Simulation summary

formula  symmetry  case  method  result  measured
zinc-blende CdS  F-43m  -  PET-OMAD-S (machine-learned potential)  atomic volume 24.7 Å^3/atom  volume 24.81 Å³/atom (diffraction)
CSiGe2  P-4m2  -  PET-OMAD-S (machine-learned potential)  compression modulus 110 GPa  -
rhombohedral NaN3  -  +2% uniaxial deformation along [11-20]  SevenNet-0 (machine-learned potential)  atomic volume 15.4 Å^3/atom  -
AgCuIn2  P-3m1  -  PBEsol  compression modulus 77 GPa  -
GaScN2  R3m  -  mBJ  calculated minimum direct energy gap 3.554 eV  -
Ti2Ag  I4/mmm  -  PBEsol  formation energy -0.08 eV/atom  formation enthalpy -6.901 kJ/mol (powder, direct synthesis calorimetry)
6H-SiC  P63mc  +1.6% (11-20) biaxial strain  MEAM (force field)  atomic volume 10.6 Å^3/atom  unstrained SiC (6-layer polytype, P63mc): volume 10.36 Å³/atom (diffraction)
PbAs2O6  P-31m  on the lattice of PbSb2O6  HSE03  calculated minimum direct energy gap 2.145 eV  -